First-principles data

Formula	Symmetry	System	Functional	Volume [Å³ per atom]	observed
In6Ga2Te7S	Amm2	+2% uniaxial strain along [100]	PET-OMat-S (machine-learned potential)	32.0	-
La2MnAlO6	P4/mmm	at 5 GPa	SevenNet-0 (machine-learned potential)	11.4	-
Ga5InN6	P3m1	-0.5% biaxial strain in the (0001) plane	PBE	12.3	-
TaNbN2	P3m1	-	PBE	10.8	-
SnGeSb4Te8	C2/m	+2% biaxial strain in the (100) plane	rev-vdW-DF2	32.4	-
Eu2GaAl3	R-3m	-	MACE-MPA-0 (machine-learned potential)	21.8	-
κ-Co3AlC	Pm-3m	-	WC	10.1	-
TiMoCoAl5	P4/mmm	+1% uniaxial strain along [100]	SevenNet-l3i5 (machine-learned potential)	14.8	-
hexagonal close-packed osmium	-	-1% uniaxial strain along [11-20]	PET-OMat-S (machine-learned potential)	14.3	unstrained Os (P63/mmc): volume = 13.99 Å³/atom (diffraction)
In2BP2As	Imm2	-	PET-OMAD-S (machine-learned potential)	20.8	-
Fe3AlB	Pm-3m	-	PET-OMat-S (machine-learned potential)	11.0	-
V7Ru6C8	P6/m	-	PBE	10.1	-